| formula | symmetry | case | measured | functional | V/N [A^3/atom] |
|---|---|---|---|---|---|
| orthorhombic RuB2 | - | - | volume 8.97 Å³/atom (diffraction) | r2SCAN | 9 |
| Gd2ZrO5 | C2/c | - | - | r2SCAN | 14 |
| Fe3Pt4Cu | P4/mmm | - | - | r2SCAN | 14 |
| CaAl3 | P6_3/mmc | - | - | r2SCAN | 21 |
| NiIr7N16 | P1 | - | - | HSEsol | 9 |
| Ag40Au15Al | P1 | - | - | r2SCAN | 17 |
| CoCr3Te8 | C2/m | - | - | r²SCAN+rVV10 | 25 |
| YbF2 | Fm-3m | nonmagnetic calculation | - | PBE0 | 15 |
| Ba8SrAu4ZrO16 | P1 | - | - | r2SCAN | 18 |
| BiTi8O7 | Cmmm | - | - | r2SCAN | 12 |
| ordered Sr0.875Ca0.125Cu2SiSe4 | P1 | - | - | r²SCANh | 23 |
| BaPdZn | P6_3/mmc | - | - | r2SCAN | 27 |
| ordered Cu2Hg0.6Zn0.4SnS4 | C2 | - | - | HSE06 | 21 |
| YFeAl5 | P4/mmm | - | - | r2SCAN | 18 |
| Sr4PtO6 | R-3c | - | volume 14.81 Å³/atom (diffraction) | r²SCAN+rVV10 | 15 |
| CaBi | P63/mmc | - | - | r2SCAN | 35 |
| CuP10 | P-1 | - | - | r²SCAN+rVV10 | 20 |
| Y16Zn7CrS32 | P-43m | - | - | r²SCANh | 24 |
| Ba3Si6O9N4 | P3 | - | - | r2SCAN | 14 |
| Pr3SbO7 | Cmcm | - | - | r2SCAN | 15 |
| TaNi3Ir4 | I4/mmm | - | - | r2SCAN | 13 |
| Ca4Ni3(CN)2C | C2/m | - | - | r2SCAN | 15 |
| Sr3CuZn3 | Imm2 | - | - | r2SCAN | 28 |
| C6O3N6 | P6_3/m | - | - | r²SCAN+rVV10 | 13 |
| MgRhSn4 | I4/mcm | - | - | r²SCAN+rVV10 | 22 |
| ZrVGe | I4/mmm | - | - | r²SCAN+rVV10 | 17 |
| ordered CuGaTe1.5Se0.5 | C2 | - | - | r²SCAN+rVV10 | 25 |
| LiGaSe2 | I-42d | - | LiGaSe2 (Pna21): volume 22.98 Å³/atom (diffraction) | r²SCAN+rVV10 | 23 |
| Tl3InS2 | C2/m | - | - | r²SCAN+rVV10 | 29 |
| Ti3O5 | Cmcm | - | volume 10.77 Å³/atom (diffraction) | r2SCAN | 12 |
| MgZr2N3 | Pnma | - | - | r2SCAN | 12 |
| Mg6FeO8 | Fm-3m | - | - | r2SCAN | 10 |